Simulation summary

Crystal & Space group & System & Theory & Result & lab value \\
\hline
YAlGaN$_3$ & Imm2 & in the YScGaN$_3$ lattice & r²SCAN & effective mass of electrons 0.16 m0 & - \\
Mg5Zn2Se3Te4 & R3m & - & GGA-PBEsol & volume 29 A^3/atom & - \\
Hf4MoSi3C8 & P3m1 & - & PET-OMat-S (machine-learned potential) & E$_f$ 0.0 eV per atom & - \\
MnGaAl2 & I4/mmm & - & MACE-MPA-0 (machine-learned potential) & E$_f$ -0.2 eV per atom & - \\
dinickel nitride & P4$_2$/mnm & - & GGA-PBEsol & E$_f$ 0.1 eV per atom & - \\
ordered Ga$_{0.5}$Al$_{0.5}$Te$_{0.375}$Se$_{0.125}$S$_{0.5}$ & P3m1 & -1.5% [11-20] uniaxial strain & HSE06+D3 & average Poisson strain 0.463 % & - \\
ZrNb2Mn & P4/mmm & +4.5% uniaxial strain along [110] & r²SCAN & density of states within about 0.2 eV of the Fermi energy 0.878 states/eV per atom; mean Fermi velocity ⟨v$_F$⟩ 3.870 10⁵ m/s; elastic strain energy 5.765 meV per atom; stress along the uniaxial loading direction (positive for tension) 3.135 GPa & - \\
HfScLiCuSn4 & Pmm2 & - & r²SCAN & crystal density 7.834 g/cm³; avg. NN distance r$_{NN}$ 2.818 Å; unit-cell parameter a 4.187 Å; unit-cell parameter b 4.217 Å; cell parameter along the c axis 9.231 Å; avg. NN distance at the Sc site (12 neighbors) 3.125 Å & - \\
MgMnSe$_2$ & P-4m2 & at 1.5 GPa & SevenNet-l3i5 (machine-learned potential) & volume 26 A^3/atom & - \\
iron platinum & R-3m & - & EAM (force field) & volume 13 A^3/atom & FePt (P4/mmm): volume 13.80 Å³/atom (diffraction) \\
FePd$_6$Mn & P4/mmm & - & OFR2 & density of states within about 0.2 eV of the Fermi energy 0.724 states/eV per atom; spin polarization near the Fermi level -15.30 %; largest local spin magnetic moment μ$_{spin}$ 3.936 μB & - \\
MoS2 & C2/m & - & r2SCAN+rVV10 & volume 18 A^3/atom & MoS2 (R3m): volume 17.68 Å³/atom (diffraction) \\
Zr2MnIr2NiAl2 & P-4m2 & - & PET-OMat-S (machine-learned potential) & frequency of the lowest Γ-point optical mode (negative values denote imaginary frequencies) 93.67 1/cm & - \\
SrCaAsN & Cmcm & - & HSE & calculated bandgap energy 0.0 eV & - \\
selenious anhydride & Pmc2$_1$ & (100) in-plane biaxial strain of +0.75% & HSE06+D3 & calculated minimum direct band gap 5.559 eV; median ħω of optical transitions 9.159 eV; elastic strain energy -0.054 meV per atom; average in-plane stress (σ$_{xx}$ + σ$_{yy}$)/2 (tensile > 0) 0.312 GPa & - \\
CdNb2O6 & C2/m & -3.6% biaxial strain in the (001) plane, other dimensions held & DSH & onset energy of strong light absorption (abs. coeff. 10/μm) 6.507 eV; reflectivity at 589 nm 11.73 %; real refractive index (589 nm) 2.042; extinction coefficient k at 589 nm 0.000; real refractive index (193 nm) 2.812; extinction coefficient k at 193 nm 0.085 & - \\
HfFeRhIn & F-43m & on the lattice of HfFeRhAl & PBEsol+DMFT & maximum PM-phase persistent d-shell moment 0.159 μB; largest instantaneous d-shell magnetic moment 1.663 μB; ratio of the quasiparticle effective mass to the band mass 1.413 & - \\
LaTiNbO$_6$ & P-31c & - & HSE & bulk modulus K 152 GPa & - \\
Li$_2$HgSiSe$_3$Te & Cm & - & GGA-PBEsol & effective mass of electrons 0.15 m0 & - \\
ordered SrCaMg$_{0.5}$Cd$_{0.5}$P$_2$ & Cm & uniaxial [100] strain of +2%, laterally clamped & r²SCAN & effective mass of electrons 0.38 m0 & - \\
IrNiGe2Si2 & R-3m & - & MACE-MPA-0 (machine-learned potential) & E$_f$ -0.3 eV per atom & - \\
tetraiodomethane & Cmc2$_1$ & - & rev-vdW-DF2 & volume 39 A^3/atom & - \\
HfMnRhNi & P-42m & - & GGA-PBEsol & E$_f$ -0.4 eV per atom & - \\
Sc$_3$CoRh$_2$Pt$_6$ & C2/m & - & r²SCAN & min. Rh–1NN distance 2.736 Å; longest Rh bond length in the first coordination shell 2.852 Å & - \\